r²SCAN+D3(BJ) run on hafnium tantalum nitride HfTa2N (space group P4/nmm), at 4 GPa finished: DOS near EF (about ±0.2 eV) = 0.610 states/eV per atom
DFT-PBEsol run on Sr2PdGe (space group Amm2) finished: mean atomic volume = 28.0 A^3/atom
r²SCAN+rVV10 run on Cu-Ag compound Cu3Ag (space group I4/mmm), on the lattice of Cu3In finished: DOS near EF (about ±0.2 eV) = 0.290 states/eV per atom, ⟨vF⟩ = 11.30 10⁵ m/s
DFT-HSE06 run on In3BP4 (space group R3m) finished: calculated minimum direct band gap = 0.415 eV
DFT-PBEsol run on Ba-Ag compound BaAg5 (space group F-43m) finished: DOS near EF (about ±0.2 eV) = 0.602 states/eV per atom
DFT-PBEsol run on KLuTe2 (space group R-3m) finished: calculated electronic band gap = 1.15 eV
DFT-r2SCAN run on Y2GeS (space group I-42d) finished: lowest optical phonon frequency at Γ (imaginary shown as negative) = 44.55 cm-1
DFT-PBEsol run on indium germanate (space group P21/c) finished: mean atomic volume = 12.9 A^3/atom [experiment: In2Ge2O7 (C2/m): volume 12.54 Å³/atom (diffraction)]
HSE12s run on Mn-Pb compound Mn3Pb (space group P63/mmc) finished: DOS near EF (about ±0.2 eV) = 0.438 states/eV per atom, degree of spin polarisation around EF = -24.98 %, largest on-site spin moment = 4.679 μ_B
HSE03+SOC run on YCuInGa4 (space group P4/mmm) finished: calculated electronic band gap = 0.00 eV
DFT-r2SCAN run on ordered CdSe0.625Te0.375 (space group P3m1) finished: cell parameter a = 4.452 Å, lattice parameter c = 29.07 Å, theoretical density = 5.582 g cm⁻³, average nearest-neighbour interatomic distance = 2.697 Å
DFT-HSE06 run on NaTlSeTe (space group I212121), on the lattice of NaInSeTe finished: calculated minimum direct band gap = 1.466 eV
DFT-HSE06 run on V7Cr (space group I4/mmm), -1.5% biaxial strain in the (001) plane finished: lowest optical phonon frequency at Γ (imaginary shown as negative) = 106.1 cm-1
DFT-PBEsol run on yttrium cobalt boride YCo3B2 (space group P6/mmm), at 20 GPa finished: mean atomic volume = 9.8 A^3/atom [experiment: YCo3B2 (P6/mmm) at ambient pressure: volume 11.11 Å³/atom (diffraction)]
DFT-r2SCAN run on Zn4OS3 (space group P-43m) finished: cell parameter a = 5.178 Å, theoretical density = 4.470 g cm⁻³, average nearest-neighbour interatomic distance = 2.145 Å, S–neighbour distance averaged over the 4 closest atoms = 2.317 Å
MACE-MPA-0 (machine-learned potential) run on silver gallium oxide Ag2GaO4 (space group I41/a) finished: frequency of the highest optical mode at Γ in the computed cell = 537.5 cm-1
SOGGA run on AgAuCd2Ga2Te6 (space group P1) finished: frequency of the highest optical mode at Γ in the computed cell = 217.8 cm-1
PET-OMAD-S (machine-learned potential) run on Ge2N2S (space group I4/mmm) (remark: without LO-TO splitting) finished: top zone-centre optical mode = 704 cm-1
r²SCAN+SOC run on ordered YHf0.75Zr0.25Bi (space group C2/m) finished: DOS near EF (about ±0.4 eV) = 0.903 states/eV per atom
DFT-PBEsol run on silver thallium titanium sulfide Ag3TlTiS4 (space group P-43m) finished: B0 = 44 GPa
SG4 run on zirconium oxide Zr3O (space group R-3c) finished: mean atomic volume = 17.5 A^3/atom [experiment: volume 17.83 Å³/atom (diffraction)]
DFT (LDA) run on TiTaCN (space group P31m), on the lattice of VTaCN finished: DOS near EF (about ±0.4 eV) = 0.433 states/eV per atom
DFT-HSE06 run on antiperovskite Sr3PbO (space group Pm-3m) (remark: without LO-TO splitting) finished: top zone-centre optical mode = 236 cm-1
B1WC run on strontium yttrium selenide SrY2Se4 (space group Fd-3m) finished: calculated electronic band gap = 3.17 eV